[PBEsol] orthorhombic PdNiSi in Amm2, no. 38: lattice constant a = 3.191 Å, lattice constant b = 11.21 Å, lattice constant c = 6.299 Å, density = 8.543 g/cm³, mean distance to the nearest neighbour = 2.339 Å
[HSE06@PBE] SnS2 in P6222: calculated band gap = 1.9 eV; vs experiment: SnS2 (P-3m1): band gap = 2.28 eV (single crystal, XPS and inverse photoemission)
[PBE] orthorhombic MnFe2Ni3 in Pmmm, no. 47: magnetic moment = 1.4 μB per atom
[PBE] Sc2MnS4 in Fd-3m, +1.6% uniaxial strain along [001], other dimensions held: magnetic moment = 0.7 μB per atom
[SevenNet-l3i5 (machine-learned potential)] NiAs-type MoN in P63/mmc, no. 194, (0001) plane strained biaxially by +1%: volume = 10 Å³ per atom; vs experiment: unstrained MoN (P63mc): volume = 10.01 Å³/atom (diffraction)
[GFN1-xTB (tight binding)] orthorhombic NbW3Se8 in Imm2, no. 44: density of states within about 0.4 eV of the Fermi level = 0.303 states/eV per atom
[GW (G₀W₀@PBE)] C3Si in P-4m2: calculated smallest direct gap = 2.856 eV
[PBE] spinel Na2WO4, (001) plane strained biaxially by +2.4%: volume = 15 Å³ per atom; vs experiment: unstrained Na2WO4 (Fd-3m): volume = 13.59 Å³/atom (298 K, diffraction)